PBEsol predicts that RuCu₃Al₄ in P4/mmm has an E_f of -0.35 eV atom⁻¹.

MGGAC gives Pd₂Au₃In₃ in P-62m a DOS within ~0.2 eV of E_F of 0.195 states/eV per atom.

SevenNet-l3i5 (machine-learned potential) gives Sc3SnO2 in P63/mmc (remark: without LO-TO splitting) an ω_max(Γ) of 380 cm-1.

r2SCANh predicts that ordered Sn₀.₄Ge₀.₆Se₀.₄Te₀.₆ in Imm2 has a calculated electronic band gap of 0.39 eV.

LDA gives MoPtTe4 in P-6m2 a DOS within ~0.2 eV of E_F of 0.476 states/eV per atom.

PBEsol gives HfNi3 in Pmmn a compression modulus of 198 GPa.

r²SCAN predicts that Ca₄Zr₃O₁₀ in I4/mmm (P = 6 GPa) has an effective mass of electrons of 0.53 m_0.

PET-OMAD-S (machine-learned potential) predicts that Ti₄SnC₂Se in P-6m2 (remark: without LO-TO splitting) has an ω_max(Γ) of 606 cm-1.

OFR2 gives Hf₅C₄O in Immm a DOS within ~0.2 eV of E_F of 0.184 states/eV per atom.

r²SCAN predicts that yuanjiangite (AuSn) (-1.5% [0001] uniaxial strain) has a volume of 22.8 A^3/atom. Measurements on unstrained AuSn (P63/mmc) find a volume of 22.35 Å³/atom (diffraction).

r²SCAN predicts that InGa₅AsSb₅ in P3m1 (uniaxially strained by +2.4% along [0001], zero transverse strain) has a strain energy per atom of 5.518 meV atom⁻¹ and a uniaxial stress σ (positive in tension) of 2.540 GPa.

r2SCAN-L gives ordered Ge₀.₅Sn₀.₅SSe in Cm (cell parameters taken from TiSnS₂Se₂) a calculated smallest valence-to-conduction band gap at the same k-point of 0.755 eV.

PET-OMat-S (machine-learned potential) predicts that Cd₃Be₂Se₄Te in R3m (+3% [0001] uniaxial strain) has a volume of 26.0 A^3/atom.

N12 predicts that Hf₂FeIr₃ in Cmmm (+1.5% [001] uniaxial strain) has a volume of 15.3 A^3/atom.

MN12-SX gives C₂HgN₂ in I-42d (P = 2 GPa) a calculated smallest valence-to-conduction band gap at the same k-point of 6.303 eV.

r²SCAN predicts that AgTaF₆ in P4₂/mcm has a Voigt–Reuss–Hill shear modulus of 4.06 GPa, a Young's modulus (Voigt–Reuss–Hill average) of 11.79 GPa, an elastic stiffness coefficient c11 of 54.69 GPa, an elastic stiffness coefficient c12 of 38.24 GPa and an elastic stiffness coefficient c13 of 32.30 GPa.

r²SCAN predicts that Nb₃Al in P4/mmm has a volume of 17.4 A^3/atom.

OFR2 predicts that Heusler MnCo2Sb in Fm-3m has an E_f of -0.13 eV atom⁻¹.

PBEsol gives SrLi₂SiTe₄ in P-42₁m a volume of 31.0 A^3/atom.

LDA+SOC predicts that Sc₃CrN in Pm-3m (remark: not the ground state) has a net spin moment of 0.71 μ_B/atom.

SOGGA gives TaMoNiAl in F-43m (+1.5% [001] uniaxial strain) a volume of 14.4 A^3/atom.

PBEsol gives MnIn2S2Se2 in C2 (spins up-up-down) a largest local magnetic moment (spin contribution) of 4.140 Bohr magnetons and an E − E(FM start) of -12.75 meV per Mn atom.

r²SCAN gives Sc₅AlTe₄ in I4/m (P = 0.5 GPa) a volume of 25.0 A^3/atom.

PBEsol gives alpha-MnMoO4-type CrVO₄ (P = 1.5 GPa) a net spin moment of 0.50 μ_B/atom.